Computed values

rock-salt AgBr in Fm-3m by HSE03 → calculated direct band gap 3.559 eV; vs lab value: AgBr (phase not stated): smallest direct gap = 4.44 eV (4.2 K, exciton peak plus binding energy, optical absorption)
rhombohedral BeCdSSe in R3m, no. 160 by DFT-PBEsol → static dielectric constant 9.2
cubic CuS (copper monosulfide) in F$\bar{4}$3m, no. 216 by PET-MAD-S 1.6 (machine-learned potential) → average volume per atom 17.2 Å³/atom; vs lab value: CuS (P63/mmc): volume = 16.82 Å³/atom (55 K, diffraction)
delta′-NbN in P63/mmc by DFT-PBE → a-axis lattice constant 2.982 angstrom, c lattice constant 5.567 angstrom, D$_{calc}$ 8.285 g/cm^3, average nearest-neighbour interatomic distance 2.214 angstrom; vs lab value: a = 2.97, c = 5.55 Å (δ'); NbN (fcc, Fm-3m): density = 8.4 g/cm³ (298 K)
trigonal Sn$_{3}$Si$_{3}$CGe$_{5}$ in P3m1, no. 156 by PET-OMat-S (machine-learned potential) → wavenumber of the lowest-lying optical phonon at the Brillouin zone centre (negative if imaginary) 33.45 cm^-1
bct tin in I4/mmm, no. 139 by PET-OMAD-S (machine-learned potential) → average volume per atom 26.2 Å³/atom; vs lab value: volume = 29.51 Å³/atom (diffraction)
B3 magnesia, at the lattice parameters of ZnO by MACE-MPA-0 (machine-learned potential) → longitudinal acoustic velocity (polycrystalline average) 7.947 km/s, shear sound speed (polycrystalline) 4.367 km/s, Debye temperature (elastic) 625.7 K; vs lab value: unstrained MgO (Fm-3m): longitudinal speed of sound = 9.71 km/s (298 K), Debye temperature = 946 K (calorimetric, low-temperature limit); unstrained MgO (rock salt, Fm-3m): transverse speed of sound = 6.039 km/s (293 K, Hill average of single-crystal constants, resonance)
monoclinic V$_{3}$CrO$_{8}$ in C2/m, no. 12, under biaxial strain of -1.5% in the (100) plane by DFT-PBE → longest O bond length in the first coordination shell 1.958 angstrom, out-of-plane strain ε$_{⊥}$ for the (100) orientation 1.793 %
trigonal NiAl$_{2}$ in P$\bar{3}$m1, no. 164 by DFT (LDA) → electronic DOS in a window of about ±0.2 eV centered on the Fermi energy 0.404 states/eV per atom, ⟨v$_{F}$⟩ 6.035 10⁵ m/s
trigonal ordered Sc$_{0.5}$Ga$_{0.5}$N in P3m1, no. 156 by DFT-PBEsol → D$_{calc}$ 4.643 g/cm^3, average nearest-neighbour interatomic distance 1.984 angstrom, a-axis lattice constant 3.359 angstrom, c lattice constant 5.223 angstrom, Sc-site bond length averaged over the 4 nearest neighbours 2.057 angstrom
InB3N2P2 in P3m1 by DFT-PBEsol → D$_{calc}$ 4.431 g/cm^3, average nearest-neighbour interatomic distance 1.831 angstrom, a-axis lattice constant 3.122 angstrom, c lattice constant 10.53 angstrom, In-site bond length averaged over the 4 nearest neighbours 2.095 angstrom
WMoS4, sheet, +3% uniaxial strain in its plane, at right angles to a shortest lattice vector by HSE03 → calculated direct band gap 2.036 eV